Computed values

- GaAlNP [P3m1, no. 156], (11$\bar{2}$0) slab, film 7.0 angstroms in thickness: r2SCAN meta-GGA ionization potential (IP) 5.5 eV
- GaGeTe [R-3m], sheet, 1 layer: DFT-LDA ionization potential (IP) 5.2 eV
- SnGe$_2$Se$_2$Te [P3m1, no. 156], (11$\bar{2}$0) slab, film 8.3 angstroms in thickness: HSEsol ionization potential (IP) 5.3 eV
- cuprite cuprous oxide, (111) slab, film 4.9 angstroms in thickness: HSEsol ionization potential (IP) 6.1 eV; vs expt.: ionisation energy = 5.62 eV (cuprite, simple cubic, (111) face, 300 K, photoemission with 6 eV laser light)